First-principles data

CrTaNb2N4 (R-3m) by GGA-PBEsol => average volume per atom 10.0 Å³ per atom
Ga5PSb4 (P4/mmm) by PBE+D3 (remark: doubtful) => mean density of states in a window of roughly ±0.2 eV centred on E_F 0.474 states/eV per atom
Co7Fe (P4/mmm) by GGA-PBEsol => average volume per atom 10.5 Å³ per atom
NaBiTi2O6 (R3), +1.6% uniaxial strain along [0001], other dimensions held by r²SCAN => ε(0) 75.5; vs experiment: unstrained Bi0.5Na0.5TiO3 (alloy, R3c): static permittivity 302.6 (ceramic, at 1 kHz)
SnCuPF (P4/mmm), +1.5% shear strain between [001] and [100] by GGA-PBE => avg. NN distance r_NN 2.264 Å, shortest Sn–neighbor distance in the first coordination shell 2.264 Å, d_max from Sn to its first coordination shell 2.264 Å
O3-potassium chromium disulfide, AFM, alternating (10-11) planes by GGA-PBE => magnetic moment per atom 0.00 μ_B/atom
rhombohedral lanthanum gallate, biaxially strained by -0.75% in the (0001) plane by GGA-PBEsol => lattice parameter a 5.485 Å, unit cell dimension c 13.35 Å, theoretical density 7.354 g/cm³, avg. NN distance r_NN 2.051 Å, shortest La–neighbor distance in the first coordination shell 2.391 Å, d_max from La to its first coordination shell 2.391 Å; vs experiment: unstrained LaGaO3 (R-3c): a = 5.543, c = 13.433 Å (diffraction); unstrained LaGaO3 (perovskite, Pnma): density 7.208 g/cm³ (from unit-cell volume)
GaIn3Se2Te2 (P3m1), (0001) in-plane biaxial strain of +1%, no out-of-plane cell relaxation by PBE+D3(BJ) => strain energy per atom 1.369 meV/atom, half-trace of the in-plane stress tensor (compression negative) 0.737 GPa
MoSn3S8 (R-3m), -1.2% biaxial strain in the (11-20) plane by GGA-PBE => mean density of states in a window of roughly ±0.4 eV centred on E_F 0.358 states/eV per atom, spin polarization near the Fermi level 43.17 %, maximum atom-resolved spin moment 1.260 Bohr magnetons, strain energy per atom 2.072 meV/atom, half-trace of the in-plane stress tensor (compression negative) -0.974 GPa
tin monosulfide, two-dimensional structure, same cell size and shape as SnSe by r²SCAN (remark: doubtful: it relaxed to a cell whose proportions differ from the given one's by over 8%) => conduction band minimum below the vacuum level 3.14 eV
LiMoNaO6Sn (R3) by GGA-PBEsol => average volume per atom 11.2 Å³ per atom
FeNiGeSi (P21) by GGA-PBE => lattice parameter a 4.545 Å, lattice parameter b 4.595 Å, unit cell dimension c 4.566 Å, theoretical density 7.498 g/cm³, avg. NN distance r_NN 2.344 Å, conventional unit-cell parameter β 91.10 deg
Ag4HfS2Se2 (P-421m) by LDA => directionally averaged hole effective mass (harmonic mean) 1.583 mₑ
TaHf3Si3Ge (Pm) by WC (remark: doubtful: it includes the strain energy of another functional's geometry) => ΔH_f -0.71 eV/atom
Al2NbO8Ta (Cm), -4.5% uniaxial deformation along [010], cell otherwise fixed by SevenNet-l3i5 (machine-learned potential) => strain energy per atom 25.88 meV/atom, stress along the uniaxial loading direction (positive for tension) -15.72 GPa
In5GaP6 (Pm), -4.5% uniaxial strain along [010], other dimensions held by PET-OMat-S+D3(BJ) (machine-learned potential) => strain energy per atom 19.04 meV/atom, stress along the uniaxial loading direction (positive for tension) -5.717 GPa
alpha-GeTe (R3m), -1% biaxial strain in the (11-20) plane by HSE06@PBE => theoretical direct band gap 0.666 eV
Ag2F5Li3 (Immm) by HSE => theoretical direct band gap 2.946 eV
magnesium phosphide (P-3m1) by PET-OMat-S+D3(BJ) (machine-learned potential) => ΔH_f -0.67 eV/atom; vs experiment: Mg3P2 (Ia-3): formation enthalpy -464.42 kJ/mol, or -0.96269 eV/atom (298 K)
aluminum phosphide (P63/mmc), optimized at 2 GPa from an initial P63/mmc cell by rev-vdW-DF2 => average volume per atom 22.8 Å³ per atom
Mg2Cd4S5Se (P3m1) by PET-OMat-S (machine-learned potential) => ΔH_f -0.88 eV/atom
Al2In4N5Sb (Cm) by r²SCAN => average volume per atom 17.0 Å³ per atom
HfO8Si2Zr (I-4m2), P = 20 GPa by GGA-PBEsol => dilatation ΔV/V -7.208 %
In2PAs (Pmn21), +2.25% shear strain between [010] and [001] by HSE => theoretical E_gap 0.90 eV